- LiTaPt2 (P4/mmm): TM (remark: doubtful) average vF 5.926 10⁵ m/s
- triclinic C8H6N2O2S4 (P-1, no. 2), pressurized to 6 GPa: r²SCAN+D3(BJ) average volume per atom 9.8 Å3/atom; vs expt.: C8H6N2O2S4 (P-1) at ambient pressure: volume 12.81 Å³/atom (298 K, diffraction)